Calculated properties

Compound	Symmetry	expt.	Functional	Net magnetic moment [μB/atom]
tetragonal CoRh₂Sb	I4/mmm, tetragonal	saturation moment per atom 0.65 μB (tetragonal D0_22 Heusler, single crystal, 2 K, magnetometry)	WC	0.52